Simulation summary

formula, symmetry, system, method, remark, result, lab value
CrB-type ZrAl, -, -, RPBE, not checked against measurements, electron-phonon coupling constant λ 0.475; a-axis transport EPC constant 0.657; b-axis transport EPC constant 0.494; transport electron-phonon coupling constant λtr along c 0.483; ω_log 15.1 meV, -
B2 ruthenium aluminide, -, -, r2SCAN meta-GGA, not checked against measurements, electron-phonon coupling constant λ 0.382; λtr 0.406; ω_log 19.4 meV, -
cubic Laves phase Al2Sc, -, -, RPBE, not checked against measurements, electron-phonon coupling constant λ 0.262; λtr 0.277; ω_log 24.3 meV, -
LiC6, P6/mmm, -, r2SCAN meta-GGA, not checked against measurements, electron-phonon coupling constant λ 0.346; a-axis transport EPC constant 0.364; transport electron-phonon coupling constant λtr along c 0.368; ω_log 95.5 meV, -
LiIrIn2, Fm-3m, -, r2SCAN meta-GGA, not checked against measurements, electron-phonon coupling constant λ 0.405; λtr 0.390; ω_log 10.1 meV, -
Cu3Au-type VIr3, -, -, RPBE, not checked against measurements, electron-phonon coupling constant λ 0.293; λtr 0.315; ω_log 17.8 meV, -
Ni3Sn, Pmmn, with the a axis shorter than b, r2SCAN meta-GGA, not checked against measurements, electron-phonon coupling constant λ 0.142; a-axis transport EPC constant 0.147; b-axis transport EPC constant 0.142; transport electron-phonon coupling constant λtr along c 0.146; ω_log 17.9 meV, -
A15 Mo3Ge, Pm-3n, -, r²SCAN with spin–orbit coupling, not checked against measurements, electron-phonon coupling constant λ 0.486; λtr 0.469; ω_log 22.6 meV, "electron–phonon coupling constant 0.46 (A15, by McMillan's formula, disordered sample, residual resistivity about 45 uohm cm, mu*=0.1)"
CaZn2Al2, I4/mmm, -, RPBE, not checked against measurements, electron-phonon coupling constant λ 0.340; a-axis transport EPC constant 0.314; transport electron-phonon coupling constant λtr along c 0.350; ω_log 17.6 meV, -
Heusler LiAg2In, -, -, r²SCAN with spin–orbit coupling, not checked against measurements, electron-phonon coupling constant λ 0.447; λtr 0.450; ω_log 7.29 meV, -
LiRuGa2, Fm-3m, -, RPBE, not checked against measurements, electron-phonon coupling constant λ 0.705; λtr 0.739; ω_log 10.4 meV, -
ScOs2, P6_3/mmc, -, RPBE, not checked against measurements, electron-phonon coupling constant λ 0.882; a-axis transport EPC constant 0.862; transport electron-phonon coupling constant λtr along c 0.878; ω_log 13.0 meV, "electron–phonon coupling constant 0.64 (hexagonal Laves C14, MgZn2-type, by McMillan's formula, heat capacity with McMillan inversion)"
LiAg2Al, Fm-3m, -, RPBE, not checked against measurements, electron-phonon coupling constant λ 0.312; λtr 0.311; ω_log 14.5 meV, -
hcp rhenium, -, -, r²SCAN with spin–orbit coupling, not checked against measurements; the phonons aren't converged; the lattice has imaginary phonons at 295 K in one or more functionals, electron-phonon coupling constant λ 0.565; a-axis transport EPC constant 0.541; transport electron-phonon coupling constant λtr along c 0.550; ω_log 16.1 meV, "electron–phonon coupling constant 0.46 (by McMillan's formula, McMillan formula from Tc and Debye temperature)"
HfNi2Si2, I4/mmm, -, r2SCAN meta-GGA, not checked against measurements, electron-phonon coupling constant λ 0.303; a-axis transport EPC constant 0.327; transport electron-phonon coupling constant λtr along c 0.342; ω_log 19.1 meV, -
rock salt zirconium monophosphide, -, -, RPBE, not checked against measurements, electron-phonon coupling constant λ 0.762; λtr 1.14; ω_log 15.4 meV, -
Ni5Al3, Cmmm, with the a axis shorter than b, r2SCAN meta-GGA, not checked against measurements, electron-phonon coupling constant λ 0.190; a-axis transport EPC constant 0.215; b-axis transport EPC constant 0.209; transport electron-phonon coupling constant λtr along c 0.193; ω_log 21.2 meV, -
titanium monoboride, Pnma, -, RPBE, not checked against measurements, electron-phonon coupling constant λ 0.277; a-axis transport EPC constant 0.287; b-axis transport EPC constant 0.345; transport electron-phonon coupling constant λtr along c 0.297; ω_log 37.2 meV, -
NiAs-type nickel bismuthide, P6_3/mmc, -, DFT (PBEsol), not checked against measurements, electron-phonon coupling constant λ 0.331; a-axis transport EPC constant 0.347; transport electron-phonon coupling constant λtr along c 0.364; ω_log 11.7 meV, -
antifluorite dirhodium phosphide, -, -, r²SCAN with spin–orbit coupling, not checked against measurements, electron-phonon coupling constant λ 0.184; λtr 0.173; ω_log 19.8 meV, -
D023 Al3Zr, I4/mmm, D023 structure, RPBE, not checked against measurements, electron-phonon coupling constant λ 0.180; a-axis transport EPC constant 0.186; transport electron-phonon coupling constant λtr along c 0.195; ω_log 24.9 meV, -
LuPdIn, P-62m, -, r²SCAN with spin–orbit coupling, not checked against measurements, electron-phonon coupling constant λ 0.585; a-axis transport EPC constant 0.558; transport electron-phonon coupling constant λtr along c 0.735; ω_log 8.96 meV, -
SrAg2Ge2, I4/mmm, -, DFT (PBEsol), not checked against measurements, electron-phonon coupling constant λ 0.320; a-axis transport EPC constant 0.317; transport electron-phonon coupling constant λtr along c 0.295; ω_log 12.1 meV, -
Al2NiSc, Cmcm, -, RPBE, not checked against measurements, electron-phonon coupling constant λ 0.253; a-axis transport EPC constant 0.259; b-axis transport EPC constant 0.317; transport electron-phonon coupling constant λtr along c 0.231; ω_log 21.5 meV, -